Calculated properties

Q: What does DFT (PBEsol) give for wurtzite MgTe?
A: The cell volume per atom is 33.3 Å³/atom.
Experimentally, it has a volume of 32.42 Å³/atom (diffraction).

Task: estimate the LAK result for the (100) face of Hg5 Se4 Te1 in I-4m2, tetragonal (d_slab = 8.8 Å) (remark: doubtful: it includes the strain energy of another functional's geometry).
Answer: surface energy σ 0.15 J/m²

Task: estimate the DFT (PBEsol) result for a neutral Te vacancy (next to 3 Ge and 3 Sb) in a sheet of GeSb2Te4 (28-atom cell, from the pure elements).
Answer: E_form 1.66 eV

Task: estimate the DFT-LDA result for Ga2 In4 S3 Se3 in Cm, monoclinic.
Answer: direction-averaged hole mass mh (harmonic mean) 0.346 m₀